DFT results

At the r2SCAN meta-GGA level, Cu substituting for Mg in Sr4Mg3 [Cmmm] (1 in 12) shows a lattice constant a of 6.523 Å, a lattice constant b of 11.73 Å, a lattice constant c of 7.264 Å and a change in volume per atom of -0.726 %. According to DFT (PBEsol), Fe at the Cu position (FeCu) (site 1 of 2) in tricopper silicide (Cu3Si) [Pmmn, no. 59] (substitution level 1/24) has a lattice constant a of 4.061 Å, a lattice constant b of 5.082 Å, a lattice constant c of 4.454 Å, a mean distance from the doped site to its 12 nearest neighbours of 2.534 Å and a change in volume per atom of -0.387 %. According to r2SCAN meta-GGA, In1 O1 Sc2 Ti1 [P4/mmm, no. 123] has a lattice constant a of 4.518 Å and a lattice constant c of 4.095 Å. At the r2SCAN meta-GGA level, Au at the Cu position (AuCu) in Co2 Cu1 Nb1 [Fm-3m, no. 225] (substitution level 1/8) shows a lattice constant a of 5.826 Å, a mean distance from the doped site to its 8 nearest neighbours of 2.600 Å and a change in volume per atom of 1.469 %. At the r2SCAN meta-GGA level, Sb at the Si position (SbSi) in Ba1 Sc1 Si1 [P4/nmm, no. 129] (substitution level 1/8) shows a lattice constant a of 4.867 Å, a lattice constant c of 7.527 Å, a mean distance from the doped site to its 4 nearest neighbours of 2.953 Å and a change in volume per atom of 1.793 %. At the r2SCAN meta-GGA level, Bi at the S position (BiS) in chalcopyrite silver aluminum sulfide (substitution level 1/16) shows a lattice constant a of 5.774 Å, a lattice constant c of 10.47 Å, a mean distance from the doped site to its 4 nearest neighbours of 2.746 Å and a change in volume per atom of 2.763 %. At the r2SCAN meta-GGA level, Be at the Cu position (BeCu) in Ba2 Cu1 O3 [Immm, no. 71] (substitution level 1/5) shows a lattice constant a of 3.743 Å, a lattice constant b of 4.336 Å, a lattice constant c of 12.71 Å, a mean distance from the doped site to its 4 nearest neighbours of 1.958 Å and a change in volume per atom of 1.026 %. According to r2SCAN meta-GGA, Pb1 S4 Tl2 Zr1 [C2/c, no. 15] has a lattice constant a of 15.55 Å, a lattice constant b of 8.274 Å and a lattice constant c of 6.828 Å. Experiment gives it a = 15.455, b = 8.214, c = 6.751 Å (on the paper's own axes). According to r2SCAN meta-GGA, PdIn6 [P4/mmm] has a lattice constant a of 4.533 Å and a lattice constant c of 8.365 Å. At the r2SCAN meta-GGA level, Mo1 Ta1 W2 [F-43m, no. 216] shows a lattice constant a of 6.380 Å. According to r2SCAN meta-GGA, Cd substituting for In (8-fold site) in Ca3Zn8In3 [C2/m] (1 in 6) has a lattice constant a of 13.99 Å, a lattice constant b of 9.680 Å, a lattice constant c of 4.392 Å, a mean distance from the doped site to its 8 nearest neighbours of 2.898 Å and a change in volume per atom of -0.404 %. At the r2SCAN meta-GGA level, gamma-TiCu [P4/nmm] shows a lattice constant a of 3.101 Å and a lattice constant c of 5.866 Å. In experiments on it, a = 3.12, c = 5.9 Å (γ, B11). At the r2SCAN meta-GGA level, Ga substituting for In in Cs2InCl5 [I4mm] (1 in 4) shows a lattice constant a of 7.669 Å, a lattice constant c of 9.761 Å, a mean distance from the doped site to its 5 nearest neighbours of 2.310 Å and a change in volume per atom of -1.412 %. At the r2SCAN meta-GGA level, Te at the Sb position (TeSb) (site 2 of 2) in Al2 As3 Ga2 Sb1 [Cm, no. 8] (substitution level 1/6) shows a lattice constant a of 7.115 Å, a lattice constant b of 4.102 Å, a lattice constant c of 26.91 Å, a mean distance from the doped site to its 4 nearest neighbours of 2.701 Å and a change in volume per atom of 0.667 %. According to r2SCAN meta-GGA, Sc at the Y position (ScY) in 2H-YCuO2 [P6_3/mmc, no. 194] (substitution level 1/8) has a lattice constant a of 3.495 Å, a lattice constant c of 11.33 Å, a mean distance from the doped site to its 6 nearest neighbours of 2.164 Å and a change in volume per atom of -2.156 %. According to r2SCAN meta-GGA, Ru6NiAl7 [R-3] has a lattice constant a of 11.11 Å and a lattice constant c of 5.136 Å.